In experiments on MnCaSi (P4/nmm), a = 4.181, c = 7.143 Å (diffraction). According to PBEsol, MnCaSi (space group #129) has a unit-cell parameter a of 3.892 Å, a lattice parameter c of 7.574 Å, a crystal density of 3.563 g/cm³, a nearest-neighbor distance averaged over all atoms of 2.568 Å and a closest atom–atom distance of 2.364 Å. At the rev-vdW-DF2 level, an atomically thin sheet of PbBr$_{2}$ (space group #166) (layer count 1) shows a cleaving energy of 0.17 J m⁻². According to PBE+D3(BJ), an atomically thin sheet of ZnPS$_{3}$ (space group #12) (number of layers: 2) has a hole eff. mass (directional harmonic avg.) of 0.469 m_e. At the PBEsol level, the (100) facet of ZrGa2-type Al$_{2}$Ti (5.9 Å thick) shows a specific surface energy of 1.90 J m⁻². At the PET-OMat-S (machine-learned potential) level, Ga$_{9}$NbTaZr (space group #8) shows an E$_{form}$ of -0.30 eV atom⁻¹. According to PET-OMat-S (machine-learned potential), Ni$_{3}$PdSi$_{4}$ (space group #11) has a min. optical phonon freq. at Γ (imag. as negative) of 96.83 cm^-1. According to PBEsol, NbTa$_{5}$Co$_{2}$S$_{12}$ (space group #150) has a DOS near E$_{F}$ (about ±0.4 eV) of 0.483 states/eV per atom and a ΔE$_{mix}$ vs. P6322 CoTa$_{3}$S$_{6}$ and P6322 CoNb$_{3}$S$_{6}$ of -1.275 meV per atom. At the PBE+D3(BJ) level, a sheet of In2SeS (space group P21/m) (1 layer) shows a nearest-neighbor distance averaged over all atoms of 2.601 Å, a vertical distance between the top and bottom atoms of 3.445 Å, a unit-cell parameter a of 3.966 Å and a lattice parameter b of 11.03 Å.